GFN1-xTB (tight binding) predicts that Sn2GeSi5 (space group Cmm2) has a θD from the mean sound velocity of 326.7 K.

In the lab, ZrRu (Pm-3m) shows a formation enthalpy of -137 kJ/mol, or -0.712 eV/atom (calorimetry). DFT-PBEsol gives B2 ZrRu a heat of formation of -0.6 eV/atom.

WC gives ordered Sc0.75In0.25N (space group Pm-3m, no. 221) a me* of 0.28 m0.

DFT (r2SCAN) predicts that HfTi5Si6 (space group Pmmm) (at 20 GPa) has a volume per atom of 13 A^3/atom.

DFT-PBE gives In3GaSb3As (space group Amm2) a volume per atom of 34 A^3/atom.

vdW-DF-C09 predicts that ScLuTi2O6 (space group P-3m1, no. 164) (biaxial ε∥ = +1.6%, (10-10) plane) has a near-Fermi-level density of states (DOS, window half-width ≈ 0.2 eV) of 0.462 states/eV per atom, a spin polarisation near the Fermi level of 52.68 % and a largest single-site spin moment (m_max) of 0.455 Bohr magnetons.

optB88-vdW predicts that ordered W0.5Mo0.5S2 (space group P-6m2, no. 187) (biaxial ε∥ = +3%, (0001) plane) has a hole effective mass (harmonic mean over directions) of 0.575 m0.

DFT-PBEsol predicts that MnFe2Co (space group Cmmm, no. 65) (biaxial ε∥ = +4.5%, (100) plane) has an a-axis lattice constant of 2.642 angstrom, a b of 4.128 angstrom, a c-axis length of 8.289 angstrom, a ρ_calc of 8.289 g/cm^3, a mean nearest-neighbour distance of 2.450 angstrom and a shortest bond length from Fe to its first coordination sphere of 2.450 angstrom.

DFT-PBE predicts that Zn2SSe (space group P3m1) (+1% biaxial strain in the (0001) plane) has an a-axis lattice constant of 3.985 angstrom, a c-axis length of 19.27 angstrom, a ρ_calc of 4.546 g/cm^3, a mean nearest-neighbour distance of 2.400 angstrom, a shortest bond length from Zn to its first coordination sphere of 2.355 angstrom and a first-shell Zn bond distance (max.) of 2.485 angstrom.

DFT-PBEsol predicts that SnSiGe2O8 (space group P-1) has a me* of 0.22 m0.

Measurements on InTe (tetragonal, I4/mcm) find a hole mass of 0.26 m_e. r²SCAN+rVV10 gives InTe (space group P63/mmc) a hole effective mass (harmonic mean over directions) of 0.190 m0, a Voigt–Reuss–Hill shear modulus of 13.19 GPa, a Young's modulus (Voigt–Reuss–Hill average) of 33.16 GPa, an elastic constant C11 of 56.26 GPa and an elastic constant C12 of 17.87 GPa.

hybrid DFT (HSE06) gives ordered InP0.8As0.2 (space group I-4, no. 82) a theoretical lowest direct band-gap energy E_dir of 1.252 eV.

PET-MAD-S 1.6 (machine-learned potential) predicts that marcasite-type CuSe2 (biaxial ε∥ = -1.6%, (001) plane) has a strain energy Es of 3.890 meV/atom and an avg. in-plane stress (+ = tension) of -2.028 GPa.

DFT-PBE predicts that GeSi2O6 (space group C222, no. 21) (under biaxial strain of +2.25% in the (001) plane, other dimensions fixed) has a strain energy Es of 10.75 meV/atom and an avg. in-plane stress (+ = tension) of 5.226 GPa.

Measurements on unstrained ZnO (P63mc) find a band gap of 3.34 eV. DFT (r2SCAN) gives wurtzite ZnO (space group P63mc) (-1.2% uniaxial strain along [0001]) a theoretical energy gap of 1.3 eV.

WC gives BaSrBi6 (space group P4/mmm) (-3% uniaxial strain along [100]) a near-Fermi-level density of states (DOS, window half-width ≈ 0.2 eV) of 0.541 states/eV per atom.